First-principles data

Q: What does PET-OMATPES (a learned potential that was trained on r2SCAN), at its own relaxed structure and not DFT's give for epsilon-Cu$_{3}$Sn in Cmcm, no. 63?
A: The cell volume per atom is 14.0 Å^3/atom.
When it is measured, the volume is 14.29 Å³/atom (293 K, diffraction).

Q: What does PBE0 give for Ba1 Na1 O9 P3 in P2$_{1}$2$_{1}$2$_{1}$, no. 19?
A: The theoretical direct gap E$_{g}$^dir is 8.15 eV.

Task: estimate the HSE06 result for Cd1 Cu3 O12 Ti4 in Im$\bar{3}$, no. 204 (on the r2SCAN+rVV10 structure) (remark: on the structure from r²SCAN+rVV10, of the electrons alone, at long wavelengths).
Answer: optical index n 2.45 and optical anisotropy Δn 0.000

Q: What does r2SCAN give for Ba2ZnV2O8 in P21/c?
A: The cell volume per atom is 15.4 Å^3/atom.
Experimentally, Ba2ZnV2O8 (P21/c) has a volume of 15.12 Å³/atom (diffraction).

Q: What does BEEF-vdW give for millerite (nickel monosulfide)?
A: The cell volume per atom is 14.2 Å^3/atom.
As measured, NiS (R3m) has a volume of 14.02 Å³/atom (diffraction).

Task: estimate the r2SCAN result for α-MoO3 in Pnma (remark: without LO-TO splitting).
Answer: top zone-centre optical mode 1059 1/cm
Experimentally, it has a highest zone-centre phonon of 1004 cm⁻¹ (298 K, b_u Mo-O stretch, infrared).

Q: What does r2SCAN give for gadolinium scandium oxide (GdScO$_{3}$) in Pnma, no. 62?
A: The ΔE$_{f}$ is -3.76 eV per atom.

Task: estimate the SCAN result for Ba3V2O8 in R-3m.
Answer: ΔE$_{f}$ -3.18 eV per atom

Task: estimate the RPBE result for BaV6O11 in P63/mmc.
Answer: unit-cell parameter a 5.877 Å and c lattice constant 13.477 Å

Q: What does r2SCANh give for GGG garnet (on the r2SCAN structure)?
A: The theoretical band-gap energy is 4.95 eV.
When it is measured, the band gap is 5.7 eV (garnet, 298 K).

Q: What does rev-vdW-DF2 give for RbY(TeO3)2 in Pnma?
A: The theoretical direct gap E$_{g}$^dir is 2.92 eV.

Task: estimate the BLYP result for chromium aluminium carbide MAX phase in P6$_{3}$/mmc, no. 194.
Answer: unit-cell parameter a 2.895 Å and c lattice constant 12.763 Å
Experiment gives it a = 2.859, c = 12.814 Å (hexagonal 211 MAX phase, ceramic, low-incidence XRD).

Q: What does r2SCANh give for pyrophanite (MnTiO3) in R-3 (remark: in its own antiferromagnetic order)?
A: The magnetic moment per atom is 0.00 Bohr magnetons per atom.

Task: estimate the PET-OMATPES (a learned potential that was trained on r2SCAN), at its own relaxed structure and not DFT's result for cubic strontium difluoride in Fm$\bar{3}$m, no. 225.
Answer: cell volume per atom 16.2 Å^3/atom
Experimentally, it has a volume of 15.54 Å³/atom (diffraction).

Task: estimate the r2SCAN result for CsSCN in Pnma.
Answer: bulk modulus B$_{0}$ 13 GPa
As measured, CsSCN (Pnma) has a bulk modulus of 13.2 GPa (adiabatic).

Q: What does r2SCAN+rVV10 give for Li2 Mo2 O11 Se2 in Pmn2$_{1}$, no. 31?
A: The unit-cell parameter a is 8.236 Å, the unit-cell parameter b is 16.538 Å and the c lattice constant is 19.079 Å.

Q: What does rev-vdW-DF2 give for rutile cobalt difluoride?
A: The cell volume per atom is 11.7 Å^3/atom.
When it is measured, the volume is 11.68 Å³/atom (diffraction).

Q: What does r2SCAN+rVV10 give for Rh2 Si1 in Pnma, no. 62?
A: The unit-cell parameter a is 5.417 Å, the unit-cell parameter b is 3.915 Å and the c lattice constant is 7.364 Å.
As measured, it has a = 5.41, b = 3.93, c = 7.38 Å (X-ray diffraction, on the paper's own axes).

Q: What does rVV10 give for Pb2MnO4 in P-421c?
A: The ΔE$_{f}$ is -1.56 eV per atom.

Q: What does G₀W₀@PBE give for wurtzite-derived Zn$_{2}$PN$_{3}$ (on the r2SCAN structure)?
A: The theoretical band-gap energy is 4.21 eV.
In the lab, Zn2PN3 (Cmc21) shows an optical gap of 3.7 eV (at an unstated temperature, by diffuse reflectance spectroscopy, on a powder).

Task: estimate the CAM-B3LYP result for Ag2 K1 S3 Sb1 in P$\bar{1}$, no. 2 (on the r2SCAN structure).
Answer: theoretical direct gap E$_{g}$^dir 5.30 eV

Task: estimate the B3LYP result for CaAl4O7 in C2/c.
Answer: ΔE$_{f}$ -3.46 eV per atom
In experiments on it, the formation enthalpy is -4004 kJ/mol (298 K).

Task: estimate the r2SCAN result for Hg2SO4 in P2/c.
Answer: cell volume per atom 16.9 Å^3/atom
Experimentally, it has a volume of 16.61 Å³/atom (diffraction).

Q: What does PBE0 give for double perovskite barium nickel tungstate?
A: The spin moment at the Ni site is 1.75 μ_B.
Measurements on Ba2NiWO6 (Fm-3m) find an ordered moment of 2.3 μB (perovskite, for Ni, neutron diffraction).